Computed values

compound & symmetry & case & method & remark & average volume per atom [A^3/atom] & measured \\
\hline
HfZr2GeO8 & #121 & - & HSE06 & - & 11 & - \\
SrCaPt2Ge6 & #38 & - & HSE06 & - & 20 & - \\
TiAg3 & #194 & under biaxial strain of -1% in the (0001) plane & r²SCAN & doubtful & 17 & - \\
InSBr & #31 & - & BEEF-vdW & - & 33 & - \\
ScZrRuFe & F-43m & -0.75% biaxial strain in the (001) plane & r²SCAN & - & 16 & - \\
W3Mo3Rh2 & P-4m2 & - & HSE06 & - & 15 & - \\
La2SeO5 & #39 & external pressure of 4 GPa & r²SCAN & - & 16 & - \\
TaNbCuNi & #99 & - & AM05 & - & 14 & - \\
SrCaAgSb & #216 & - & AM05 & - & 28 & - \\
Ta2CrFe & #225 & - & TM & - & 14 & - \\
Mg2YPd2 & #139 & - & SevenNet-0 (machine-learned potential) & - & 21 & - \\
Pt2Se3Te & #156 & external pressure of 2 GPa & rVV10 & - & 22 & - \\
Ca3AgMg2 & P4/mmm & - & HSEsol & - & 29 & - \\
SrCaAl4O8 & #6 & - & r²SCAN+rVV10 & - & 11 & - \\
In2AlAsSb2 & #156 & - & PET-OMat-S (machine-learned potential) & - & 32 & - \\
Ca2CdO3 & Immm & - & r²SCAN & - & 13 & - \\
SrAgAsO4 & #63 & - & MACE-MPA-0 (machine-learned potential) & - & 16 & - \\
CrAgSe4 & #10 & - & PBEsol & - & 21 & - \\
CoBiS & #31 & under biaxial strain of +0.75% in the (010) plane & r²SCAN-L & - & 19 & - \\
CsGaSe2 & #15 & external pressure of 2 GPa & r²SCAN & - & 31 & - \\
Ga4AlAs2Sb3 & #8 & - & MACE-MPA-0+D3(BJ) (machine-learned potential) & - & 26 & - \\
ZrTiN2 & R-3m & - & r²SCAN+SOC & - & 11 & - \\
B3GaAlSb5 & #160 & - & HSE06 & - & 22 & - \\
MoN & #194 & under biaxial strain of -1.2% in the (10-10) plane & r²SCAN & - & 10 & unstrained MoN (P63mc): volume = 10.01 Å³/atom (diffraction) \\
Rb2V2Br3Cl3 & Pm & - & MACE-MPA-0 (machine-learned potential) & not the ground state & 30 & - \\
Ba3NiO4 & #139 & - & r²SCAN+rVV10 & - & 17 & - \\
cassiterite (SnO2) & - & - & LDA & - & 12 & volume = 11.92 Å³/atom (diffraction) \\
NaMoCl6 & #148 & - & PET-OMat-S (machine-learned potential) & - & 27 & - \\
ZrNbN2 & #123 & - & rMS-RPBEl & - & 11 & - \\
YNi4Si & #65 & - & HISS & - & 13 & - \\
Cu5Ga & #65 & - & MACE-MPA-0 (machine-learned potential) & - & 12 & - \\
ScTiP2 & P4/mmm & - & r²SCAN+SOC & - & 17 & - \\